[N12] Ni₂CuCo₃ (P3m1): magnetization M = 0.94 Bohr magnetons per atom
[HSE] Hg2Cd6S7Se (P3m1), +2% biaxial strain in the (11-20) plane, other dimensions held: avg. NN distance r_NN = 2.595 angstrom, minimum distance from Cd to its nearest neighbors = 2.587 angstrom, maximum distance from Cd to its first-shell neighbors = 2.652 angstrom
[evGW0@r2SCAN] AlGaInSb₃ (Cm), +3% uniaxial strain along [001]: computed minimum vertical band gap = 1.029 eV
[GGA-PBEsol] Ba2CN2H2 (P-3m1): bulk modulus = 42 GPa
[HSE] cubic AlPt₃: volume per atom = 14.6 Å3/atom
[rev-vdW-DF2] Bi3GaS3Te3 (Pm), on the lattice of Bi3SbS3Te3: harmonic mean of the directional hole effective masses = 0.507 m_0
[MS0] SnPbS₂ (Amm2): harmonic mean of the directional hole effective masses = 0.201 m_0
[GGA-PBEsol] HfZr2CrC4 (C2/m): volume per atom = 11.5 Å3/atom
[r2SCAN+rVV10] AlBN₂ (Pmm2): volume per atom = 10.7 Å3/atom
[BEEF-vdW] scandium(III) selenide (Sc₂Se₃) (Fddd), +3% uniaxial strain along [001]: volume per atom = 25.3 Å3/atom
[PET-OMAD-S (machine-learned potential)] LiTaO3 (R-3c): volume per atom = 10.6 Å3/atom [lab value: LiTaO3 (R3c): volume = 10.56 Å³/atom (diffraction)]
[DFT-LDA] Cu₇Fe (Fm-3m) (remark: not the ground state): magnetization M = 0.31 Bohr magnetons per atom
[PET-OMat-S (machine-learned potential)] Sn₄PtIrCaSr (Amm2), -1% biaxial strain in the (001) plane: strain energy = 1.986 meV per atom, mean in-plane stress (negative in compression) = -1.315 GPa
[mBEEF] Pb₇S₂Se₂Te₃ (R-3m): computed minimum vertical band gap = 0.835 eV
[rVV10] C₄H₁₀N₁₂O₈ (C2/c), at 3 GPa (remark: doubtful: the k-points may have missed a band edge, or a crossing of bands): harmonic mean of the directional hole effective masses = 2.048 m_0
[r²SCAN] Sn₂AuPt₉ (P4/mmm), +1% biaxial strain in the (001) plane: volume per atom = 16.2 Å3/atom